Computed values

LiEuPSe4 (space group Ama2) | PBEsol | electronic DOS in a window of about ±0.4 eV centered on the Fermi energy 1.292 states/eV per atom | spin polarization around the Fermi energy 95.75 % | largest on-site spin moment 6.783 μ_B
orthorhombic LaFeO₃ (space group Pnma, no. 62), As_{O} defect (5-fold site), 1 in 24 | HISS | total spin magnetic moment of the cell 31 μ_B | largest on-site spin moment 4.189 μ_B
zinc-blende BeSe (space group F-43m), I substituting for Se, 6.25% I | PBEsol (remark: doubtful) | total spin magnetic moment of the cell 0.110 μ_B | largest on-site spin moment 0.003 μ_B
triclinic HgZnC₄N₄S₄ (space group P1, no. 1), As_{S} defect, 1 in 8 | r2SCAN+D3(BJ)-ATM (remark: doubtful: it relaxed to a cell whose proportions differ from the given one's by over 8%) | total spin magnetic moment of the cell 1 μ_B | largest on-site spin moment 0.226 μ_B
rhombohedral CoNiCu₂ (space group R3m, no. 160), (112̄0)-oriented surface, 3.7 Å film | PBEsol | average distance from each atom to its closest neighbor 2.354 Å | vertical distance between the film's topmost and bottommost nuclei 2.437 Å | shortest interatomic distance d_min 2.153 Å
rhombohedral CaCu₂Si (space group R3̄m, no. 166), (112̄0)-oriented surface, 8.1 Å film | PBEsol | calculated band gap Eg 0.00 eV
orthorhombic SrAg₂Al₅ (space group Immm, no. 71), neutral V_{Al} defect (2-fold site), 32-atom cell, from the pure elements | r2SCAN+SOC | formation energy E_f 0.77 eV
Ti₂NbC, (100) film, about 10 Å thick (on the ordered crystal's own axes), with Al for the outermost Ti | HSE06 | electronic DOS in a window of about ±0.2 eV centered on the Fermi energy 0.500 states/eV per atom
tetragonal La₁₀Sn₄O₃ (space group I4/mmm, no. 139), Bi_{Sn} defect (9-fold site), 1 in 8 | r2SCAN+SOC (remark: doubtful: it includes the strain energy of another functional's geometry) | substitution energy -0.26 eV
tetragonal Ag₂InGaTe₄ (space group I4̄2m, no. 121), (100)-oriented surface, 15.7 Å film | HSE06 | calculated band gap Eg 1.13 eV; vs experiment: AgGa0.5In0.5Te2 (alloy, I-42d): band gap 1.14 eV (film, optical absorption)
TaVSe5 (space group Pmn21) | r2SCAN+rVV10 (remark: doubtful: it includes the strain energy of another functional's geometry) | formation enthalpy -0.47 eV/atom
rhombohedral BaMgS₂O₈ (space group R3̄, no. 148), neutral V_{Mg} defect, 48-atom cell | r2SCAN | calculated widest gap in the density of states around EF 6.775 eV | calculated energy separation between the highest filled and lowest empty states 0.000 eV
rhombohedral KRuS₃ (space group R3̄m, no. 166) | WC (remark: doubtful: it includes the strain energy of another functional's geometry) | formation enthalpy -0.61 eV/atom
orthorhombic Ni₄AlGe (space group Pmc2₁, no. 26), neutral Al_{Ge} defect, 24-atom cell | PBEsol | electronic DOS in a window of about ±0.4 eV centered on the Fermi energy 0.567 states/eV per atom
tetragonal Ba₃Ta₂O₇ (space group I4/mmm, no. 139), neutral V_{O} defect (site 3 of 3), 24-atom cell | TM | electronic DOS in a window of about ±0.4 eV centered on the Fermi energy 0.367 states/eV per atom
trigonal NaLiTa₂S₄ (space group P3̄m1, no. 164), (112̄0)-oriented surface, 8.3 Å film | r2SCAN+D3(BJ)-ATM | valence band maximum below the vacuum level 3.76 eV
RbNbCl6 (space group R-3) | HSE06 (remark: doubtful) | reciprocal of the direction-averaged inverse hole effective mass 2.307 m0
triclinic Fe₉O₁₀ (space group P1̄, no. 2) | r2SCAN (remark: not the ground state) | electronic DOS in a window of about ±0.4 eV centered on the Fermi energy 0.308 states/eV per atom | spin polarization around the Fermi energy -99.96 % | largest on-site spin moment 3.752 μ_B
monoclinic ScIBr (space group P2₁/m, no. 11), sheet, 3 layers | LDA | vacuum work function 3.45 eV
L10 VIr (space group P4/mmm), Fe substituting for Ir, 1 in 16 | PBEsol | substitution energy 1.01 eV
orthorhombic TiHf₂NbO₈ (space group Cmm2, no. 35), neutral Nb_{Hf} defect (site 1 of 2), 24-atom cell | OFR2 | electronic DOS in a window of about ±0.4 eV centered on the Fermi energy 0.313 states/eV per atom | spin polarization around the Fermi energy 33.04 % | total spin magnetic moment of the cell 0.997 μ_B | largest on-site spin moment 0.409 μ_B
tetragonal PtAu₄ (space group I4/m, no. 87) | HSE06 | electronic DOS in a window of about ±0.2 eV centered on the Fermi energy 0.256 states/eV per atom
orthorhombic Zr₄Cr₂Ti₅Mn (space group Amm2, no. 38) | PBEsol | bulk modulus K 129 GPa
WMnPd14 (space group P4/mmm), neutral W-on-Pd antisite (site 4 of 5), 32-atom cell | r2SCAN | electronic DOS in a window of about ±0.4 eV centered on the Fermi energy 0.825 states/eV per atom | spin polarization around the Fermi energy -0.82 % | total spin magnetic moment of the cell 7.99 μ_B | largest on-site spin moment 4.138 μ_B